Experiment gives Ce3Pd3Bi4 (I-43d) a = 10.058 Å (cubic Y3Sb4Au3 type, XRD). AM05 predicts that cubic Ce-Pd-Bi compound Ce₃Pd₃Bi₄ (I-43d) has a unit-cell edge length a of 9.895 Å. Experimentally, BaGe2 (I41/amd) has a volume of 27.76 Å³/atom (diffraction). B3LYP gives ThSi2-type BaGe2 (I41/amd) a volume per atom of 30.1 A^3/atom. Experimentally, Co2TiAl (Fm-3m) has a saturation moment per atom of 0.177 μB (L2_1). rev-vdW-DF2 predicts that L21 Co₂TiAl has a net spin moment of 0.25 μB/atom. Experiment gives Li2In2SiS6 (Cc) a = 12.074, b = 7.022, c = 12.08 Å (single crystal, 296 K, single-crystal diffraction, on the paper's own axes). r2SCAN+D4 predicts that monoclinic Li₂In₂SiS₆ (Cc) has a unit-cell edge length a of 12.111 Å, a unit cell dimension b of 7.008 Å, a unit cell dimension c of 12.091 Å and a lattice angle β of 110.21 deg.